Computed values

C18H10Cl2N2O4 (P21/c, no. 14) | PET-MAD-S 1.6+D3(BJ) (machine-learned potential) | V/N 10 A^3/atom; vs experimental value: volume 10.73 Å³/atom (300 K, diffraction)
Zr2Ti4TaMoGe4 (I4mm, no. 107) | DFT (r2SCAN) | V/N 17 A^3/atom
SrPd5Ge2 (Immm, no. 71), +3.6% biaxial strain in the (001) plane | PET-OMat-S (machine-learned potential) | V/N 19 A^3/atom
TiCu3 (Fm-3m, no. 225) | PET-OMAD-S (machine-learned potential) | V/N 12 A^3/atom
V2AlB2 (Cmmm, no. 65) | DFT (PBEsol) | V/N 10 A^3/atom
C4H16Cl6N2Pt (Immm, no. 71), -2.4% uniaxial strain along [100] | rVV10 | V/N 13 A^3/atom
Hg2MgZnSe4 (C2, no. 5) | hybrid DFT (HSE06) | V/N 27 A^3/atom
CuAuSn (I4/mmm, no. 139), +3% biaxial strain in the (001) plane | DFT (r2SCAN) | V/N 19 A^3/atom
CsAuSe2 (P4/mbm, no. 127), at 0.5 GPa | MACE-MPA-0+D3(BJ) (machine-learned potential) | V/N 32 A^3/atom
K2BaIrO5 (Immm, no. 71), +0.5% biaxial strain in the (001) plane | SG4 | V/N 16 A^3/atom
Al6PAs2Sb3 (Cm) | DFT (PBEsol) (remark: doubtful: it relaxed to a cell whose proportions differ from the given one's by over 8%) | V/N 25 A^3/atom
TiMo2Al2 (P4/mbm) | DFT (r2SCAN) | V/N 15 A^3/atom
Sr2RuAlSe6 (Fm-3m, no. 225) | DFT (r2SCAN) | V/N 25 A^3/atom
Hf3CrN4 (R-3m, no. 166) | SevenNet-0 (machine-learned potential) | V/N 11 A^3/atom
Zn2Ge2PAs3 (C2, no. 5) | DFT (PBEsol) | V/N 22 A^3/atom
MnRu2Ga (R-3m, no. 166), +1.5% biaxial strain in the (10-10) plane | hybrid DFT (HSE06) | V/N 14 A^3/atom